First-principles data

formula	space group	system	observed	method	remark	V/N [Å3/atom]
RbSnH	P21/m	-	-	HSE06	-	31.0
CsScTe2	R-3m	-	-	PBEsol	-	34.4
Ti2ZrS3Se3	P3m1	at 2 GPa	-	rVV10	-	21.1
MgCd3OTe3	Pm	-	-	MACE-MPA-0 (machine-learned potential)	-	29.7
Ta2V3Mn	R-3m	-	-	r2SCAN	-	14.4
TlGeI3	R-3	-	-	PET-OMat-S (machine-learned potential)	-	44.4
CuAl2	P21/m	-	CuAl2 (I4/mcm): volume = 14.96 Å³/atom (diffraction)	rVV10	-	14.7
CaMnF6	R-3	-	-	HSE06	doubtful: two programs disagree under PBEsol	15.7
PbCd3Zn2Se6	Cm	-	-	PBEsol	-	26.3
C40 vanadium disilicide	-	-	volume = 12.82 Å³/atom (diffraction)	r2SCAN	-	12.5
ordered Cs0.5Rb0.5AuO2	Amm2	at 3 GPa	-	SevenNet-0 (machine-learned potential)	-	21.6
ordered Sn0.375Si0.125Ge0.5	Cm	at 2 GPa	-	LDA	-	24.8
TaW	P21/m	-	-	TM	-	16.7
Ti4IrRh	P4/mmm	-	-	LDA	-	14.5
InGa2Al3Sb6	P3m1	+1% biaxial strain in the (11-20) plane	-	LDA	-	29.4
Fe3In	Pm-3m	-	-	r2SCAN	-	13.9
AgSn2	I4/mcm	-	-	r2SCAN	-	23.7
stannite copper cadmium germanium selenide	-	uniaxially strained by -0.8% along [100]	-	PBEsol	-	22.6
Ga2AlBP4	R3m	(11-20)-plane biaxial strain: -2.25%	-	PBEsol	-	17.5
BaLaSn2O6	Fm-3m	-	-	HSE06	-	14.5
Ta5V	Cmmm	(010)-plane biaxial strain: +0.75%	-	HISS	-	17.5
Ge2Nb4GaSiSb4	I-42m	-	-	revTPSS	-	18.5
W5TiN6	P-6m2	-	-	PBEsol	-	9.9
BaAuBSe3	C2/m	at 6 GPa	-	PBEsol	-	21.6
Ti4CoCuAl4	Amm2	-	-	vdW-DF3-opt2	-	14.6
MgRhNiIn	F-43m	-	-	r2SCAN	-	15.0
MgAg5	P-62m	-	-	PBEsol	-	16.9
CaB2SiO6	R-3	-	-	MACE-MPA-0 (machine-learned potential)	-	9.7
ordered InP0.25As0.5Sb0.25	I-4	-	-	r2SCAN+rVV10	-	28.9
SrCu2SiS3Se	P1	-	-	HSE06	-	21.6
CuBiS2	R-3m	-	CuBiS2 (Pnma): volume = 21.81 Å³/atom (diffraction)	PBEsol	-	26.7
tetragonal double perovskite strontium zinc tungstate	-	-	Sr2ZnWO6 (Fm-3m): volume = 12.59 Å³/atom (diffraction)	HSE06	-	12.5